Calculated properties

Ca3MoO6 (P2_1/c)
functional: DFT-r2SCAN
shear modulus: 68 GPa
Young's modulus: 173 GPa

BaSrMgTeO6(111) surface (F-43m)
functional: HSE06, as a correction to r2SCAN
remark: from the mean of two faces 0.5 eV apart; about 2.2 eV more on a face of like energy
electron affinity by HSE06: 0.76 eV
ionisation energy by HSE06 at the most stable face: 5.09 eV

Zn11ZrMo12O48 (C2)
functional: r2SCANh
net magnetic moment: 0.0 μB per atom

Ca2DyRuO6 (C2/m)
functional: r2SCAN+rVV10
density-of-states mass of the electrons: 2.01 mₑ
density-of-states mass of the holes: 5.46 mₑ
electrons' least distance to the next band, among the states near their edge: 0.30 eV
electron mass in the lightest direction: 0.71 mₑ
electron mass in the heaviest direction: 1.20 mₑ
distance from the electrons' edge to the other spin's: 0.00 eV

LaNb4O6 (P4/mmm)
functional: DFT-r2SCAN
shear modulus: 115 GPa
Young's modulus: 293 GPa

MgCd8Zn23Te32 (P-42m)
functional: r2SCAN+rVV10
shear modulus: 21 GPa
Young's modulus: 54 GPa

Y3Pd2Au3 (P-62m)
functional: DFT-r2SCAN
net magnetic moment: 0.0 μB per atom

Ca5Ga2As6 (Pbam)
functional: r2SCAN+rVV10
computed band gap: 0.4 eV

In3AlP4 (P-43m)
functional: DD-r2SCANH with spin-orbit coupling
computed band gap: 2.2 eV
measured: In3AlP4 (alloy, P63mc): band gap 2.05 eV (nanostructure, 300 K, cathodoluminescence)

TcFe12(10-10) surface (R-3)
functional: DFT-r2SCAN
surface energy: 2.6 J/m²

PuPt5 (P6/mmm)
functional: DFT-r2SCAN
density: 18.46 g/cm³
energy above competing phases: -41 meV/atom
cohesive energy: 5.95 eV/atom
states at Fermi level: 0.87 per eV per atom

Ca2Pd7ZnP3 (I-4m2)
functional: DFT-r2SCAN
volume: 17 Å³ per atom